DFT results

trigonal Pd₂RhIn₃ (P3̄m1) by r2SCAN+rVV10 -> formation energy -0.55 eV/atom
orthorhombic Cs₂H₂FCl₃ (Fmm2), under uniaxial strain of -1.2% in the [100] direction by DFT (LDA) -> energy relative to the unstrained cell 0.183 meV/atom, uniaxial stress, positive in tension -0.194 GPa
hexagonal TaPdGe (P6̄m2) by DFT-PBEsol -> formation energy -0.37 eV/atom
orthorhombic YSeI (Pmmn), (001) in-plane biaxial strain of -3% by DFT (LDA) -> calculated smallest direct gap 1.662 eV
orthorhombic InSbSe₃ (Cmc2₁) by MS1 -> calculated smallest direct gap 1.074 eV [lab value: InSbSe3 (Pnma): band gap 0.92 eV (optical measurement)]
Sc2SnSe4 (Fd-3m), on the lattice of Sc2GeSe4 by DFT-HSE06 -> calculated band gap 0.89 eV
ZrTi2CuCd2 (I4/mmm) by AM05 (remark: doubtful: it includes the strain energy of another functional's geometry) -> formation energy -0.03 eV/atom
zinc-blende GeC (F-43m) by DFT-HSE06 -> calculated band gap 2.39 eV
monoclinic Rb₄RuO₄ (C2/m), applied [100]–[010] shear of +3.38% by TPSSh -> magnetic moment 0.22 μB/atom
orthorhombic KBaRu₂O₆ (Pmmm) by MACE-MPA-0 (machine-learned potential) -> lowest optical phonon at the zone centre (negative if imaginary) 111.2 cm⁻¹
rhombohedral SnGe₂Sb₂Te₆ (R3m) by r2SCAN+rVV10 (remark: without LO-TO splitting) -> highest zone-center phonon 186 cm-1
trigonal GaAl₃N₄ (P3m1), under uniaxial strain of -1.2% in the [0001] direction by PET-MAD-S 1.6 (machine-learned potential) -> mean lattice thermal conductivity at 300 K 144.9 W/(m K), lattice thermal conductivity across the c axis at 300 K 176.1 W/(m K), lattice thermal conductivity along the c axis at 300 K 82.71 W/(m K), mean lattice thermal conductivity at 300 K with a single isotope of each element 150.3 W/(m K)